Simulation summary

An As(Sb) center (site 3 of 4) in rhombohedral HgGa4Sb4Te [R3m] (1 of 16 replaced) was studied in DFT (PBEsol), where its substitution energy equals -0.15 eV.
Within DFT-LDA, a Vac(C)^{×} center (site 2 of 2) in orthorhombic Ge3C2 [Imm2] (30-atom supercell, Ge-rich conditions) (remark: doubtful: it includes the strain energy of another functional's geometry) is found to have a formation energy of 2.52 eV.
A Vac(Se)^{×} center (5-fold site) in cubic calcium yttrium selenide Ca6YSe8 [Fm-3m] (30 atoms per supercell, pure elements as reference) was studied in rev-vdW-DF2 (remark: doubtful: it includes the strain energy of another functional's geometry), where its formation energy equals 1.24 eV.
MoSSe [R3m] was studied in HSE06+D3, where its computed band gap equals 1.34 eV. Measurements on MoSSe (P3m1) find an optical gap of 1.78 eV (film, 1 layer, 0 K, photoluminescence of the neutral exciton).
A Cu(Ag) center (site 3 of 3) in tetragonal intermetallic ZrAg5 [P4/mmm] (1 of 20 replaced) was studied in HSE06 hybrid DFT, where its substitution energy equals 0.16 eV.
Substitutional Ir on the Bi site (6-fold site) in BiO₂ [P1̄, no. 2] (1 out of 12) was studied in SCAN, where its net spin moment of the cell equals 2 μB and its largest spin moment on one atom equals 1.069 μB.
The (110) surface plane of cubic sodium lithium rhodium hydride Na2LiRhH6 [Fm-3m] (t_film = 10.2 Å) was studied in DFT-LDA, where its ionization energy equals 5.63 eV.
The (110) surface plane of tetragonal Cd2SPo [I-42d] (t_film = 8.9 Å) was studied in optB88-vdW (remark: doubtful: it includes the strain energy of another functional's geometry), where its surface energy equals 0.41 J/m².
A B(Ge) center (site 2 of 2) in monoclinic SnGe3O8 [C2] (1 of 6 replaced) was studied in PET-OMat-S+D3(BJ) (machine-learned potential), where its substitution energy equals 0.45 eV.
Within HSE12s, a (0001) thin film of intermetallic CrAl3 (thickness t ≈ 9 Å) is found to have a magnetic moment of 0.88 μB per atom.
Within HISS, Sc substituting for Ti (14-fold site) in Ti5Ni3 [P4/mmm] (1 in 20) is found to have a density of states within about 0.4 eV of the Fermi level of 0.561 states/eV per atom.
Within rev-vdW-DF2, cubic intermetallic Ti6Ru7Al16 [Fm-3m] is found to have a density of states within about 0.4 eV of the Fermi level of 0.757 states/eV per atom.